Computed values

Within HSE06, Sc₂GeTe₄ (C2/m) is found to have a calculated band gap of 0.80 eV.

CaLaFeTaO₆ (Pc) was studied in r2SCAN+U, where its largest atomic moment equals 3.45 μB, its magnetisation equals 0.00 T and its lead of parallel spins over the best other order equals -5 meV per magnetic atom.

Ba3Ga3TaSi2O14 (P321) was studied in r2SCAN, where its volume equals 14.3 Å³/atom. Experimentally, it has a volume of 14.17 Å³/atom (298 K, diffraction).

GdZnAlGe2 (P3m1) was studied in r2SCAN, where its energy of formation equals -0.51 eV/atom.

intermetallic Ti₆Pd₇Al₁₆ (Fm-3m) was studied in r2SCAN, where its net moment equals 0.00 μB/atom.

The (111) surface of VPt4 (Cmmm) was studied in r2SCAN, where its surface energy equals 2.20 J/m2.

pyrochlore Gd₂Ru₂O₇ was studied in r2SCAN (remark: the magnetic order is undecided), where its largest atomic moment equals 6.83 μB and its magnetisation equals 0.00 T.

Within r2SCAN+U, V₃MoO₆ (vanadium molybdenum oxide) (R3) is found to have a bulk modulus of 216 GPa.

Within r2SCAN, intermetallic MnNi₄ (Cmmm) is found to have a largest atomic moment of 3.54 μB, a magnetisation of 1.33 T, a size of the spin polarisation at Fermi level of 45 % and a lead of parallel spins over the best other order of 32 meV per magnetic atom. In experiments on Ni0.8Mn0.2 (alloy), the ordered moment is 0.98 μB (for Mn, 96 K, in 20 kOe field, neutron diffuse scattering) and the saturation moment per atom is 0.43 μB (96 K, at elevated temperature, not extrapolated to 0 K, magnetization).

Within r2SCAN, Mg₃(BO₃)F₃ (P6₃/m) is found to have an energy of formation of -3.34 eV/atom.

A (010)-oriented surface of CdIn₄Sb₄S (Imm2) was studied in r2SCAN, where its surface energy equals 0.37 J/m2.

Within r2SCAN+D4, C₂S₇Cl₆ (P-1) is found to have a shear modulus of 4 GPa and a Young's modulus of 11 GPa.

Within r2SCAN, Ga₂Ti₇O₆ (gallium titanium oxide) (C2/m) is found to have a volume of 11.8 Å³/atom.

Within r2SCAN, Mg₂GaSbN₄ (Pc) is found to have a shear modulus of 75 GPa and a Young's modulus of 192 GPa.

Na2Se (P63/mmc) was studied in r2SCAN, where its density equals 3.06 g/cm³, its energy above competing phases equals 86 meV/atom and its cohesive energy equals 2.74 eV/atom. In experiments on Na2Se (Fm-3m), the density is 2.625 g/cm³ (283 K) and the cohesive energy is 2.72 eV per atom (heats of formation).

Within r2SCAN, intermetallic Y₃Ir (Pnma) is found to have an energy of formation of -0.60 eV/atom.